r²SCAN+rVV10 gives GaIn3Se4 (Pm) a calculated largest energy gap near the Fermi level of 0.707 eV and a calculated E_LUMO − E_HOMO of 0.707 eV.

HSE gives neutral Ge on the Si site (site 12 of 13) in Ge3Si13 (Pm) (32-atom host supercell) a calculated largest energy gap near the Fermi level of 1.185 eV and a calculated E_LUMO − E_HOMO of 1.185 eV.

In experiments on undoped InS (orthorhombic, Pnnm), the band gap is 1.9 eV. GGA-PBEsol gives As incorporated on the S sublattice in InS (indium(II) sulfide) (Pnnm) (dopant: As, 12.5%) (remark: doubtful: the moment doesn't fit the electron count, so bands are partly filled on this k-mesh) a calculated largest energy gap near the Fermi level of 0.827 eV and a calculated E_LUMO − E_HOMO of 0.000 eV.

In the lab, undoped TiO2 (rutile, P42/mnm) shows a band gap of 3.0 eV. HSE predicts that Ta substituting for Ti in rutile TiO2 (P42/mnm) (1 in 8) (remark: doubtful: the moment doesn't fit the electron count, so bands are partly filled on this k-mesh) has a calculated largest energy gap near the Fermi level of 3.304 eV, a calculated E_LUMO − E_HOMO of 0.000 eV, a total magnetic moment per cell of 0.750 Bohr magnetons and a maximum site-projected spin moment of 0.128 Bohr magnetons.

GGA-PBE predicts that AlInYN3 (P3m1) has a calculated largest energy gap near the Fermi level of 1.600 eV and a calculated E_LUMO − E_HOMO of 1.600 eV.

Experimentally, SnSSe (alloy, P-3m1) has a band gap of 1.59 eV (nanostructure, diffuse reflectance). HSE06@PBE predicts that Te incorporated on the S sublattice (site 2 of 3) in SnSSe (P3m1) (site fraction 1/12) has a calculated largest energy gap near the Fermi level of 1.102 eV and a calculated E_LUMO − E_HOMO of 1.102 eV.

HSE06@PBE gives Au incorporated on the Ca sublattice in MgCaF4 (I41md) (site fraction 1/4) (remark: doubtful) a calculated largest energy gap near the Fermi level of 2.608 eV.

PBE0 predicts that Si incorporated on the Ga sublattice in AlGaInAs3 (P3m1) (site fraction 1/4) (remark: doubtful) has a calculated largest energy gap near the Fermi level of 0.502 eV.

r²SCANh predicts that TaPb2ScO6 (Amm2) has a calculated largest energy gap near the Fermi level of 3.908 eV and a calculated E_LUMO − E_HOMO of 3.908 eV.

In experiments on undoped CsCl (Pm-3m), the band gap is 8.1 eV. HSE predicts that Se incorporated on the Cl sublattice in rock-salt caesium chloride (Fm-3m) (site fraction 1/16) has a calculated largest energy gap near the Fermi level of 2.839 eV, a calculated E_LUMO − E_HOMO of 1.574 eV, a total magnetic moment per cell of 1 Bohr magnetons and a maximum site-projected spin moment of 0.515 Bohr magnetons.

When ZnAl2Se4 (I-4) is measured, the band gap is 3.52 eV (13 K, optical energy gap). PBE0@PBE predicts that defect chalcopyrite zinc aluminum selenide has a calculated largest energy gap near the Fermi level of 3.857 eV and a calculated E_LUMO − E_HOMO of 3.857 eV.

As measured, Mo2Se3Te (alloy, P63/mmc) has an optical gap of 1.42 eV (1 layer, photoluminescence peak). r²SCAN+rVV10 predicts that Sc incorporated on the Mo sublattice (next to 3 Se and 3 Te) in Mo2Se3Te (P3m1) (site fraction 1/8) has a calculated largest energy gap near the Fermi level of 0.309 eV and a calculated E_LUMO − E_HOMO of 0.000 eV.

Experimentally, undoped Al2O3 (θ, C2/m) has a band gap of 7.4 eV. PBE0@PBE gives a neutral O-site vacancy (site 2 of 3) in θ-aluminum(III) oxide (30-atom host supercell) a calculated largest energy gap near the Fermi level of 5.346 eV and a calculated E_LUMO − E_HOMO of 5.346 eV.

In experiments on Si0.5Ge0.5 (alloy, amorphous), the optical gap is 1.43 eV (film, hydrogenated a-Si,Ge:H, about 50 at.% Ge, magnetron sputtered, Tauc plot). HSE06@PBE predicts that C incorporated on the Ge sublattice in SiGe (R-3m) (site fraction 1/14) has a calculated largest energy gap near the Fermi level of 1.046 eV and a calculated E_LUMO − E_HOMO of 1.046 eV.

Experiment gives Ge2SSe (alloy, Pnma) a band gap of 1.28 eV (optical absorption). r²SCAN gives Ge2SSe (P21/m) a calculated largest energy gap near the Fermi level of 1.386 eV and a calculated E_LUMO − E_HOMO of 1.386 eV.

GGA-PBE gives a neutral Cu-site vacancy (site 1 of 2) in GaInCu2S4 (I-4) (32-atom host supercell) a calculated largest energy gap near the Fermi level of 0.595 eV and a calculated E_LUMO − E_HOMO of 0.000 eV.

LDA gives neutral B on the Al site in AlBN2 (Cm) (32-atom host supercell) a calculated largest energy gap near the Fermi level of 2.699 eV and a calculated E_LUMO − E_HOMO of 2.699 eV.

Measurements on MgZnO2 (alloy, P63mc) find a band gap of 4.5 eV (film). LDA predicts that a neutral Mg vacancy (site 3 of 3) in MgZnO2 (P3m1) (48-atom cell) (remark: doubtful: the moment doesn't fit the electron count, so bands are partly filled on this k-mesh) has a calculated largest energy gap near the Fermi level of 1.312 eV and a calculated E_LUMO − E_HOMO of 0.000 eV.

In experiments on undoped SiC (4H, P63mc), the band gap is 3.25 eV (indirect). GFN1-xTB (tight binding) gives Ga incorporated on the Si sublattice (site 2 of 2) in 4H-carborundum (P63mc) (site fraction 1/16) a calculated largest energy gap near the Fermi level of 2.241 eV and a calculated E_LUMO − E_HOMO of 0.000 eV.

HSE gives Al2InN3 (P63mc) a calculated largest energy gap near the Fermi level of 2.462 eV and a calculated E_LUMO − E_HOMO of 2.462 eV.

HSE06@PBE predicts that a neutral interstitial F atom in Sn3GeO8 (Pmmm) (24-atom host supercell) has a calculated largest energy gap near the Fermi level of 2.808 eV, a calculated E_LUMO − E_HOMO of 2.808 eV, a total magnetic moment per cell of 1 Bohr magnetons and a maximum site-projected spin moment of 0.420 Bohr magnetons.

Experimentally, Mg0.25Zn0.75O (alloy, wurtzite, P63mc) has a band gap of 3.8 eV (film, 300 K, optical absorption). HSE gives Mn incorporated on the Zn sublattice (site 1 of 3) in Zn3MgO4 (Cm) (-2.4% (11-20) epitaxial strain, dopant fraction 1/12) (remark: doubtful: the step to a band edge, which was taken from another method's bands, may not hold here) a calculated largest energy gap near the Fermi level of 1.622 eV and a calculated E_LUMO − E_HOMO of 1.622 eV.

HSE06@PBE predicts that Na2O (sodium monoxide) (Fm-3m) has a calculated largest energy gap near the Fermi level of 3.580 eV and a calculated E_LUMO − E_HOMO of 3.580 eV.

HSE03 gives In2Al2P3Bi (Pm) a calculated largest energy gap near the Fermi level of 0.661 eV and a calculated E_LUMO − E_HOMO of 0.661 eV.

LAK predicts that Mg incorporated on the Si sublattice (next to 1 Ge and 3 Si) in Ge2Si3 (Cm) (site fraction 1/18) has a calculated largest energy gap near the Fermi level of 0.779 eV and a calculated E_LUMO − E_HOMO of 0.000 eV.

HSE06@PBE predicts that W substituting for Mo (site 4 of 4) in Mo4SeTe7 (P3m1) (1 in 12) has a calculated largest energy gap near the Fermi level of 0.936 eV and a calculated E_LUMO − E_HOMO of 0.936 eV.

SCAN predicts that a neutral O-site vacancy (site 1 of 3) in GeSi2O6 (C2) (36-atom host supercell) has a calculated largest energy gap near the Fermi level of 5.007 eV and a calculated E_LUMO − E_HOMO of 5.007 eV.

GGA-PBEsol predicts that LaYSc2O6 (R3) has a calculated largest energy gap near the Fermi level of 4.109 eV and a calculated E_LUMO − E_HOMO of 4.109 eV.

GGA-PBE gives I incorporated on the Se sublattice (site 2 of 7) in W4Se7Te (P3m1) (site fraction 1/28) a calculated largest energy gap near the Fermi level of 0.289 eV and a calculated E_LUMO − E_HOMO of 0.000 eV.

PW91 predicts that neutral Cd on the Zn site (site 2 of 2) in ZnCdS2 (P3m1) (32-atom host supercell) has a calculated largest energy gap near the Fermi level of 1.370 eV and a calculated E_LUMO − E_HOMO of 1.370 eV.

HSE gives AlInCdO4 (Cm) (biaxially strained by -1.6% in the ordered crystal's own (11-20) plane) a calculated largest energy gap near the Fermi level of 2.683 eV and a calculated E_LUMO − E_HOMO of 2.683 eV.

GGA-PBEsol predicts that a 2D slab of InBi2SbS2Te4 has a calculated largest energy gap near the Fermi level of 0.709 eV and a calculated E_LUMO − E_HOMO of 0.709 eV.